Simulation summary

## HfRuI6 (P-31m, No. 162), -0.75% isotropic strain within the (0001) plane
HSE06+D3 results
lattice constant a: 7.302 Å
lattice constant c: 6.479 Å
density: 5.778 g/cm³
mean distance to the nearest neighbour: 2.726 Å
shortest distance from Ru to its first shell of neighbours: 2.713 Å
longest distance from Ru to its first shell of neighbours: 2.713 Å

## Hf2W2N3 (Imm2, No. 44)
DFT (r2SCAN) results
lattice constant a: 4.370 Å
lattice constant b: 4.409 Å
lattice constant c: 8.689 Å
density: 15.21 g/cm³
mean distance to the nearest neighbour: 2.170 Å

## CdBe7S5Se3 (P3m1, No. 156), +1.5% isotropic strain within the (0001) plane
DFT (r2SCAN) results
lattice constant a: 3.644 Å
lattice constant c: 23.73 Å
density: 3.485 g/cm³
mean distance to the nearest neighbour: 2.169 Å
shortest distance from Be to its first shell of neighbours: 2.084 Å
longest distance from Be to its first shell of neighbours: 2.243 Å

## SnGe7C4 (P3m1, No. 156), +0.5% uniaxial strain parallel to [11-20]
DFT (r2SCAN) results
lattice constant a: 3.523 Å
lattice constant c: 17.80 Å
density: 5.840 g/cm³
mean distance to the nearest neighbour: 2.088 Å
shortest distance from Ge to its first shell of neighbours: 1.969 Å
longest distance from Ge to its first shell of neighbours: 2.446 Å

## TiMoN (P31m, No. 157)
DFT (r2SCAN) results
lattice constant a: 5.120 Å
lattice constant c: 4.768 Å
density: 7.263 g/cm³
mean distance to the nearest neighbour: 2.068 Å

## GaAlB2N4 (Amm2), -0.75% biaxial strain in the (001) plane
DFT (r2SCAN) results
lattice constant a: 2.792 Å
lattice constant b: 5.578 Å
lattice constant c: 8.386 Å
density: 4.434 g/cm³
mean distance to the nearest neighbour: 1.689 Å
shortest distance from Ga to its first shell of neighbours: 1.882 Å

## CsRbLi4BiSb (Pmm2, No. 25), at 8 GPa
hybrid DFT (HSE06) results
lattice constant a: 4.517 Å
lattice constant b: 6.898 Å
lattice constant c: 6.107 Å
density: 5.033 g/cm³
mean distance to the nearest neighbour: 2.800 Å
shortest distance from Rb to its first shell of neighbours: 3.246 Å

## bct elemental silicon (I4/mmm, No. 139), at 2 GPa
hybrid DFT (HSE06) results
lattice constant a: 6.593 Å
lattice constant c: 3.815 Å
density: 2.250 g/cm³
mean distance to the nearest neighbour: 2.323 Å
shortest distance from Si to its first shell of neighbours: 2.323 Å
longest distance from Si to its first shell of neighbours: 2.359 Å
experimental value: Si (Fd-3m) at ambient pressure: density 2.3 g/cm³ (bulk)

## AgAl3 (Pmmn, No. 59)
DFT (r2SCAN) results
lattice constant a: 2.894 Å
lattice constant b: 3.997 Å
lattice constant c: 11.19 Å
density: 4.845 g/cm³
mean distance to the nearest neighbour: 2.768 Å

## alpha-oxygen (O)
rVV10 results
remark: doubtful
lattice constant a: 4.117 Å
lattice constant b: 5.304 Å
lattice constant c: 3.360 Å
mean distance to the nearest neighbour: 1.227 Å
shortest distance from O to its first shell of neighbours: 1.227 Å
longest distance from O to its first shell of neighbours: 1.227 Å

## Ca2MgAsSb (Cmc21), at 4 GPa
DFT (r2SCAN) results
lattice constant a: 4.350 Å
lattice constant b: 16.06 Å
lattice constant c: 7.377 Å
density: 3.882 g/cm³
mean distance to the nearest neighbour: 2.761 Å
shortest distance from Sb to its first shell of neighbours: 2.831 Å

## SrAgO2 (P4/mmm), +1.6% uniaxial strain along [001]
DFT (r2SCAN) results
lattice constant a: 4.194 Å
lattice constant c: 3.413 Å
density: 6.292 g/cm³
mean distance to the nearest neighbour: 2.249 Å
shortest distance from Sr to its first shell of neighbours: 2.704 Å
longest distance from Sr to its first shell of neighbours: 2.704 Å

## Rb2TlInO4 (P2/m, No. 10), +1% isotropic strain within the (010) plane
DFT (r2SCAN) results
lattice constant a: 5.981 Å
lattice constant b: 3.384 Å
lattice constant c: 6.765 Å
density: 7.030 g/cm³
mean distance to the nearest neighbour: 2.410 Å
shortest distance from In to its first shell of neighbours: 2.245 Å

## ZnAsS3 (C2/m, No. 12), +0.5% isotropic strain within the (001) plane
HSE06+D3 results
lattice constant a: 6.103 Å
lattice constant b: 10.58 Å
lattice constant c: 6.904 Å
density: 3.697 g/cm³
mean distance to the nearest neighbour: 2.234 Å
shortest distance from Zn to its first shell of neighbours: 2.566 Å

## LiGeN (P63mc, No. 186)
hybrid DFT (HSE06) results
lattice constant a: 2.975 Å
lattice constant c: 9.356 Å
density: 4.333 g/cm³
mean distance to the nearest neighbour: 2.036 Å

## Ti2W3CN4 (P3m1, No. 156)
DFT (r2SCAN) results
lattice constant a: 2.880 Å
lattice constant c: 13.95 Å
density: 11.86 g/cm³
mean distance to the nearest neighbour: 2.143 Å

## Na2CdGeSe4 (I-4, No. 82)
DFT (r2SCAN) results
lattice constant a: 6.722 Å
lattice constant c: 10.13 Å
density: 3.967 g/cm³
mean distance to the nearest neighbour: 2.536 Å
mean distance from Na to its 4 nearest neighbours: 2.916 Å

## TiNb3Mo2C3 (P3m1, No. 156)
DFT (r2SCAN) results
lattice constant a: 3.090 Å
lattice constant c: 14.51 Å
density: 7.675 g/cm³
mean distance to the nearest neighbour: 2.152 Å

## WAlO4 (C2/m, No. 12), +2% isotropic strain within the (001) plane
hybrid DFT (HSE06) results
lattice constant a: 9.278 Å
lattice constant b: 5.821 Å
lattice constant c: 4.467 Å
density: 7.572 g/cm³
mean distance to the nearest neighbour: 1.904 Å
shortest distance from O to its first shell of neighbours: 1.893 Å
experimental value: WAlO4 (C2/m): a = 9.069, b = 5.705, c = 4.541 Å (X-ray diffraction, on the paper's own axes); unstrained WAlO4 (C2/m): density 7.69 g/cm³ (single crystal)

## Li7TaO6 (R3, No. 146), -2.4% uniaxial strain parallel to [0001]
DFT (r2SCAN) results
lattice constant a: 5.556 Å
lattice constant c: 14.22 Å
density: 4.265 g/cm³
mean distance to the nearest neighbour: 1.914 Å
shortest distance from O to its first shell of neighbours: 1.855 Å
longest distance from O to its first shell of neighbours: 2.065 Å

## HgZn3Se4 (P-43m, No. 215)
hybrid DFT (HSE06) results
lattice constant a: 5.818 Å
density: 6.009 g/cm³
mean distance to the nearest neighbour: 2.502 Å

## Hf5S3Se5Te2 (P3m1, No. 156), +4.5% isotropic strain within the (0001) plane
r2SCAN+D3(BJ) results
lattice constant a: 3.919 Å
lattice constant c: 30.53 Å
density: 6.700 g/cm³
mean distance to the nearest neighbour: 2.690 Å
shortest distance from Te to its first shell of neighbours: 2.894 Å
longest distance from Te to its first shell of neighbours: 2.894 Å

## MgZnS2 (I-42d, No. 122)
DFT (r2SCAN) results
lattice constant a: 5.538 Å
lattice constant c: 11.01 Å
density: 3.026 g/cm³
mean distance to the nearest neighbour: 2.369 Å

## SrPdTe (I41md, No. 109)
DFT (r2SCAN) results
lattice constant a: 4.488 Å
lattice constant c: 16.25 Å
density: 6.528 g/cm³
mean distance to the nearest neighbour: 2.906 Å